Computed values

According to GW (G0W0@PBEsol), In2GaAlO6 in P-6m2, hexagonal (external pressure of 4 GPa) has a theoretical min. direct gap of 4.309 eV.

At the optB88-vdW level, KCl (muriate of potash) (remark: without LO-TO splitting) shows a highest-frequency Γ mode without LO–TO splitting of 152 cm⁻¹. In the lab, KCl (Fm-3m) shows a highest zone-centre phonon of 145.4 cm⁻¹.

At the PBE level, Ba3HfZr2O9 in Cmmm, orthorhombic ((001) plane strained biaxially by -0.5%) shows a theoretical min. direct gap of 3.470 eV.

According to PET-OMAD-S (machine-learned potential), m-hafnium(IV) oxide has an arithmetic mean of the Voigt and Reuss shear moduli of 101.6 GPa and a polycrystalline Young's modulus (Hill) of 259.7 GPa. In experiments on HfO2 (P21/c), the shear modulus is 109.2 GPa (powder, sonic resonance at room temperature) and the Young's modulus is 283.6 GPa (powder, sonic resonance at room temperature).

According to PBEsol, AuAsSSe in R3m, rhombohedral (external pressure of 3 GPa) has a cell length a of 3.697 Å, a unit-cell parameter c of 22.51 Å, a D_calc of 7.160 g cm⁻³, a mean nearest-neighbour (NN) spacing of 2.350 Å and an average of the 6 shortest interatomic distances from the As site of 2.576 Å.

According to PET-OMat-S (machine-learned potential), Hf3ZrN4 in Imm2, orthorhombic (-2% [010] uniaxial strain) has a V/N of 11.7 Å^3/atom.

At the PBEsol level, PtPd3Ge2Si2 in Pm, monoclinic ([100]–[010] shear strain: +3.38%) shows a mean nearest-neighbour (NN) spacing of 2.445 Å, a shortest bond length from Ge to its first coordination sphere of 2.469 Å and a longest Ge–neighbour distance in the first coordination sphere of 2.926 Å.

According to revTPSS, BaAl2HfO6 in P4/mmm, tetragonal (external pressure of 5 GPa) has a V/N of 10.2 Å^3/atom.

According to PBEsol, ZrPtSi2 in Pmn21 (+1.2% biaxial strain in the (001) plane) has a density of states within about 0.2 eV of the Fermi energy of 0.285 states/eV per atom, an E_strained − E_unstrained of 4.025 meV per atom and an average in-plane normal stress (+ tensile, − compressive) of 3.437 GPa.

According to MACE-MPA-0 (machine-learned potential), Cs2AgInF6 in Fm-3m, cubic (at the lattice parameters of Cs2NaInF6) has a bulk modulus of 55 GPa.

At the PBE level, α-Zn3P2 in P42/nmc shows an electron effective mass m* of 0.15 m0.

According to WC, AlW in Cmmm, orthorhombic (at the lattice parameters of TiW) has a density of states within about 0.2 eV of the Fermi energy of 0.504 states/eV per atom and a mean magnitude of the group velocity on the Fermi surface of 6.438 10⁵ m/s.

At the HSEsol level, a two-dimensional structure of NaSbSeTe (uniaxial strain of +2.4% parallel to the shortest primitive vector, no Poisson relaxation) shows an IP of 5.12 eV.

According to PBE, W2MnB2 in P4/mbm has a density of states within about 0.2 eV of the Fermi energy of 0.463 states/eV per atom, a spin polarization near EF of 10.55 % and a highest spin magnetic moment among all atomic sites of 1.742 μB.

At the HSE06 level, Sr2GaBiO6 in Fm-3m, cubic (at the lattice parameters of Sr2GaTaO6) shows a theoretical Eg of 1.63 eV.

At the AM05 level, VFe in Pm-3m, cubic shows a magnetic moment of 0.36 μB/atom. In the lab, it shows a saturation moment per atom of 0.49 μB (CuZn type, 0 K, ordered state).

At the PBE level, SrHf7 in Pmm2, orthorhombic ((001) plane strained biaxially by +1.5%) shows a density of states within about 0.2 eV of the Fermi energy of 0.891 states/eV per atom, an E_strained − E_unstrained of 5.535 meV per atom and an average in-plane normal stress (+ tensile, − compressive) of 2.402 GPa.

According to LAK, Pt3Cd in Pm-3m, cubic has a density of states within about 0.2 eV of the Fermi energy of 0.951 states/eV per atom.

According to PBE, wolframite nickel tungsten oxide ((001) plane strained biaxially by +0.75%) has a reciprocal of the direction-averaged inverse hole effective mass of 2.482 m0, a highest spin magnetic moment among all atomic sites of 1.561 μB, an E_strained − E_unstrained of 0.801 meV per atom and an average in-plane normal stress (+ tensile, − compressive) of 1.890 GPa. As measured, unstrained NiWO4 (P2/c) has an ordered moment of 2.25 μB (single crystal, for Ni, single-crystal neutron diffraction).

At the EAM (force field) level, W (wolfram) ((110) plane strained biaxially by -1%) shows an E_strained − E_unstrained of 5.762 meV per atom and an average in-plane normal stress (+ tensile, − compressive) of -6.109 GPa.

At the PW91 level, KLiTaNbO6 in R3, rhombohedral (remark: doubtful) shows a reciprocal of the direction-averaged inverse hole effective mass of 2.115 m0.

At the PBEsol level, BaFeO3 in P63/mmc, hexagonal shows a V/N of 13.1 Å^3/atom. Measurements on BaFeO3 (R3m) find a volume of 13.08 Å³/atom (293 K, diffraction).

According to PBEsol, KRbAl2Ge2O8 in P3, trigonal ((0001) plane strained biaxially by +3%) has a theoretical Eg of 3.46 eV.

According to PBEsol, ZrTi2NbN4 in P2/m, monoclinic has a cell length a of 5.302 Å, a b-axis lattice constant of 3.061 Å, a unit-cell parameter c of 5.339 Å, a D_calc of 6.818 g cm⁻³, a mean nearest-neighbour (NN) spacing of 2.142 Å and a lattice parameter β (conventional cell) of 109.3 degrees.

At the PET-OMat-S (machine-learned potential) level, V5C2N3 in R-3m, rhombohedral (remark: without LO-TO splitting) shows a highest-frequency Γ mode without LO–TO splitting of 705 cm⁻¹.

At the PBEsol level, Mn3NiN (manganese nickel nitride) in Pm-3m, cubic shows a V/N of 10.4 Å^3/atom. Experimentally, Mn3NiN (Pm-3m) has a volume of 11.74 Å³/atom (diffraction).

According to HSE06, PbZrBr6 in P312, trigonal has a theoretical Eg of 3.57 eV.

According to PBEsol, SnSiO4 in P2, monoclinic (+1.5% [100] uniaxial strain) has a V/N of 14.0 Å^3/atom.

According to PBE0, Cu3In2GaSe6 in P-4m2 (-1% biaxial strain in the (001) plane) has a theoretical Eg of 1.51 eV.

According to r²SCAN+D3(BJ), a two-dimensional structure of As2Sb2STe5 (remark: doubtful: it includes the strain energy of another functional's geometry) has an E_f of 0.02 eV atom⁻¹.

According to SevenNet-0 (machine-learned potential), Ge3SSeTe in P3m1 has an E_f of -0.17 eV atom⁻¹.

According to PBE, Al2AsSb in R3m, rhombohedral ((0001)-plane biaxial strain: +1.6%, cell clamped out of plane) has an E_strained − E_unstrained of 5.573 meV per atom and an average in-plane normal stress (+ tensile, − compressive) of 2.047 GPa.